DFT results

At the MACE-MPA-0 (machine-learned potential) level, zincblende zinc oxide (uniaxially strained by +1.2% along [110]) shows a cell volume per atom of 12.5 Å³/atom. Experiment gives unstrained ZnO (P63mc) a volume of 11.90 Å³/atom (293 K, diffraction). According to MEAM (force field), AlN (aluminum nitride) ((0001)-plane biaxial strain: -1%) has a cell volume per atom of 10.3 Å³/atom. As measured, unstrained AlN (P63mc) has a volume of 10.43 Å³/atom (diffraction). At the DFT (LDA) level, CdZnSe2 in P-4m2 shows a cell volume per atom of 24.2 Å³/atom. According to PET-OMat-S (machine-learned potential), AsB3N4 in P-43m has a cell volume per atom of 7.8 Å³/atom. According to PET-MAD-S 1.6 (machine-learned potential), HfTi3N4 in P-6m2 has a cell volume per atom of 10.0 Å³/atom. At the DFT (LDA) level, BaPb2P2 in P-3m1, trigonal shows a cell volume per atom of 28.9 Å³/atom. At the DFT (LDA) level, ZrNi2Si2 in I4/mmm, tetragonal shows a cell volume per atom of 13.1 Å³/atom. When it is measured, the volume is 13.61 Å³/atom (diffraction). At the DFT (r2SCAN) level, BeH2 (beryllium hydride) in P42/mnm, tetragonal shows a cell volume per atom of 5.7 Å³/atom. As measured, BeH2 (Ibam) has a volume of 8.09 Å³/atom (diffraction).